Calculated properties

According to DD-RSH-CAM, Si substituting for O in AgNCO (space group Cmcm) (1 in 8) (remark: doubtful) has a theoretical largest Eg near the Fermi energy of 1.848 eV. As measured, undoped AgNCO (Cmcm) has an optical gap of 4.0 eV (optical).
At the HSE06 level, the (11-20) surface plane of CdMg4Te5 (space group R3m, No. 160) (slab thickness = 6.8 Å) shows a theoretical direct band gap of 2.996 eV.
At the PBEsol level, Ag4Al3Cu (space group P2/m, No. 10) shows a mean density of states in a window of roughly ±0.4 eV centred on EF of 0.261 states/eV per atom.
According to HISS, a neutral vacancy on the F sublattice (3-fold site) in CsF4Mn (space group P4/n, No. 85) (24 atoms/cell) has a theoretical largest Eg near the Fermi energy of 3.948 eV, a theoretical occupied-unoccupied gap of 3.948 eV, a net spin magnetic moment per cell of 17 Bohr magnetons and a maximum local spin moment of 4.349 Bohr magnetons.
At the r2SCAN+SOC level, NbPt2 (space group Immm, No. 71) shows a mean density of states in a window of roughly ±0.4 eV centred on EF of 0.544 states/eV per atom.
At the r2SCAN+rVV10 level, a neutral O vacancy (next to 4 Y) in Y2Ni2O7 (space group Fd-3m) (44-atom cell, from the pure elements) shows an E_form of 5.15 eV.
At the TASK level, Fe2GeHf (space group Fm-3m, No. 225) shows a theoretical band gap Eg of 0.41 eV.
According to r2SCAN+rVV10, the (010) surface plane of Fe3Si4 (space group C2/m, No. 12) (slab thickness = 7.2 Å) has a surface formation energy of 2.10 J m⁻².
At the LDA level, the (10-10) surface plane of Pd2PtZn3Zr3 (space group P-62m, No. 189) (slab thickness = 12.3 Å) shows a theoretical band gap Eg of 0.00 eV.
According to r²SCAN, Ge substituting for Si in magnesium metasilicate post-perovskite (1 of 6 replaced) has a theoretical largest Eg near the Fermi energy of 5.267 eV and a theoretical occupied-unoccupied gap of 5.267 eV. As measured, undoped MgSiO3 (enstatite, Pbca) has a band gap of 8.8 eV (300 K, normal-incidence specular reflectance).
According to EAM (force field), FeCo4Ni2Pd (space group Pm) has a mean atomic volume of 11.7 Å³/atom.
At the PBEsol level, the (001) surface of Ba2IrO4 (space group I4/mmm) (13.2 Å film) shows a work function Φ of 2.01 eV.